Task: estimate the PW91 result for the (11-20) surface of InAlSe3 (space group R3c) (6.6 Å film).
Answer: calculated energy gap 0.74 eV

Q: What does PBE give for EuSnN2 (space group P3m1)?
A: The calculated energy gap is 0.00 eV.

Q: What does PBEsol give for InNaTe₂ (space group I4/mcm)?
A: The calculated energy gap is 0.53 eV.

Q: What does HSE06@PBE give for a two-dimensional (2D) nanosheet of SnPbO₂ (space group P4mm) (3 layers)?
A: The calculated energy gap is 0.95 eV.

Q: What does PBEsol give for monoclinic WZnO₄?
A: The calculated energy gap is 2.79 eV.

Task: estimate the HSE06@PBE result for GaInS₃(010) (space group Cm) (7.6 Å film).
Answer: calculated energy gap 2.62 eV
Experiment gives bulk GaInS3 (P61) a band gap of 2.73 eV (imaging spectroscopic ellipsometry).

Task: estimate the HSEsol result for ordered Sn₀.₂₅Si₀.₇₅C(112̄0) (space group R3m) (6.4 Å film).
Answer: calculated energy gap 1.25 eV

Q: What does vdW-DF-C09 give for a thin (0001)-oriented layer of Co (about 14 Å thick, with Ag for the outermost Co)?
A: The calculated energy gap is 0.00 eV.

Q: What does RPBE give for InScO₃(0001) (space group R3̄) (4.7 Å film)?
A: The calculated energy gap is 2.39 eV.

Q: What does PBE give for a two-dimensional (2D) nanosheet of ReNa₂IBr₅?
A: The calculated energy gap is 1.09 eV.

Task: estimate the optB88-vdW result for RuMoN₂ (space group P6₃/mmc).
Answer: calculated energy gap 0.00 eV

Q: What does PBEsol give for wurtzite LiCl(101̄0) (13.6 Å film)?
A: The calculated energy gap is 5.65 eV.
In the lab, bulk LiCl (rock salt, Fm-3m) shows a band gap of 9.4 eV (mostly low-temperature values).